Simulation summary

1. 1T-TiTe₂, on the lattice of TaTe2: rVV10 DOS within ~0.2 eV of EF 0.517 states/eV per atom, average electron speed at the Fermi level 3.954 10⁵ m/s
2. In₄TeSe₂S in Cm, -4.5% biaxial strain in the (100) plane: r2SCAN+D3(BJ) average volume per atom 28.7 Å³/atom
3. Ca₂BiI in R3̄m: HSE06 (remark: doubtful) average electron effective mass 0.20 mₑ
4. NaPN₂ in I4̄2d, on the lattice of CuPN2: HSE06 calculated VBM–CBM gap 5.64 eV
5. SrPtGe₃ in I4mm: MS2 calculated VBM–CBM gap 0.00 eV [experimental value: band gap = 0 eV (BaNiSn3 type, a metal, no gap)]
6. AuCu2Zn in P4/mmm: HISS wavenumber of the lowest-lying optical phonon at the Brillouin zone centre (negative if imaginary) 111.0 cm-1
7. YZn₂Al₂ in I4/mmm: MS-PBEl DOS within ~0.2 eV of EF 0.261 states/eV per atom
8. RuIrGa₂ in Fm3̄m: LAK (remark: doubtful) average electron speed at the Fermi level 9.329 10⁵ m/s
9. Rb₄SeTe in R3̄m: PBEsol VRH shear modulus G 6.12 GPa, E_VRH 16.02 GPa, elastic stiffness c11 21.46 GPa, elastic stiffness c12 9.90 GPa, elastic stiffness c13 10.23 GPa
10. Ta2CN in P3m1: HSE06 DOS within ~0.2 eV of EF 0.436 states/eV per atom, average electron speed at the Fermi level 4.484 10⁵ m/s
11. La₄Sc in R3̄m, at 2 GPa: HSE06 average volume per atom 33.3 Å³/atom
12. RbScO2 in I-42d, at 3 GPa: RPA@r2SCAN H − H(P63/mmc) 150.9 meV per atom
13. MgNdPtGe2 in I-4m2: HSE06 magnetic moment per atom 0.61 μB/atom
14. CaO, -1.6% uniaxial strain along [110]: rev-vdW-DF2 average volume per atom 13.9 Å³/atom [experimental value: unstrained CaO (Fm-3m): volume = 13.95 Å³/atom (298 K, diffraction)]
15. Mo₂BSi in P6₃/mmc: PBEsol wavenumber of the lowest-lying optical phonon at the Brillouin zone centre (negative if imaginary) 126.5 cm-1, phonon-limited basal-plane resistivity at 300 K 31.82 μΩ-cm, c-axis ρe-ph at 300 K 27.43 μΩ-cm, λe-ph 0.691, average distance an electron travels between collisions at 300 K 4.412 nm
16. GaAl₂As₃ in P3m1, +2.4% biaxial strain in the (11-20) plane: PBEsol+D3 average volume per atom 23.6 Å³/atom
17. Cs2Sr2PAs in P4mm: r2SCAN (remark: without LO-TO splitting) highest optical phonon frequency at Γ 191 cm-1
18. ZnLaNi2As2 in P-3m1: PBEsol B0 120 GPa
19. RbNa₂YCl₆ in R3: PET-OMAD-S (machine-learned potential) average volume per atom 28.6 Å³/atom
20. ZrAgGa in P-6m2, on the lattice of ZrAgAl: r2SCAN ρλ perpendicular to the c-axis 20.03 10⁻¹⁶ Ω m², product of resistivity and electron mean free path along the c direction 9.752 10⁻¹⁶ Ω m²
21. Nb₃Ta₂Mo₄ in P3̄m1: HSE12 (remark: doubtful) DOS within ~0.2 eV of EF 0.617 states/eV per atom
22. Y₂H₂Te₃Se in Pm: GLLB-SC directional harmonic mean hole mass ⟨1/mh*⟩⁻¹ 0.415 mₑ
23. PbGeTe₄ in I422, +0.5% biaxial strain in the (001) plane: MACE-MPA-0 (machine-learned potential) (remark: without LO-TO splitting) highest optical phonon frequency at Γ 143 cm-1
24. Au₂Ga₂Te₃Se in C2, -1.2% biaxial strain in the (001) plane: r2SCAN+D3(BJ) ΔE vs. the undeformed cell 1.862 meV per atom, average in-plane normal stress (+ tensile, − compressive) -0.897 GPa
25. PtMnTe₄ in P2/m: HSE12s (remark: not the ground state) maximum site-projected spin moment 4.359 μB
26. Ga₄Al₂BP₇ in R3m: LDA average electron effective mass 0.24 mₑ
27. Ag₂SnSb₂ in R3̄m: PBEsol (remark: without LO-TO splitting) highest optical phonon frequency at Γ 140 cm-1
28. Ca₂Rh₃Ni in R3̄m: PBEsol DOS within ~0.2 eV of EF 0.900 states/eV per atom, VRH shear modulus G 57.16 GPa, E_VRH 150.0 GPa, elastic stiffness c11 222.7 GPa, elastic stiffness c12 113.6 GPa, elastic stiffness c13 77.75 GPa
29. CsRb₂InBr₃Cl in Pm: r2SCAN shortest center-to-vertex distance in the Cl coordination polyhedron 3.241 Å, longest Cl–X distance (X = first-shell neighbor) 3.553 Å
30. GaAl₅As₅Sb in P3m1: mBEEF directional harmonic mean hole mass ⟨1/mh*⟩⁻¹ 0.298 mₑ
31. Ta3NbAsP3 in Cm: AM05 (remark: doubtful: it includes the strain energy of another functional's geometry) ΔH_mix relative to Nb₄AsP₃ (Cm) and Ta₄AsP₃ (Cm) 1.012 meV per atom
32. Ta2PtCu3 in R-3m: LDA DOS within ~0.2 eV of EF 1.111 states/eV per atom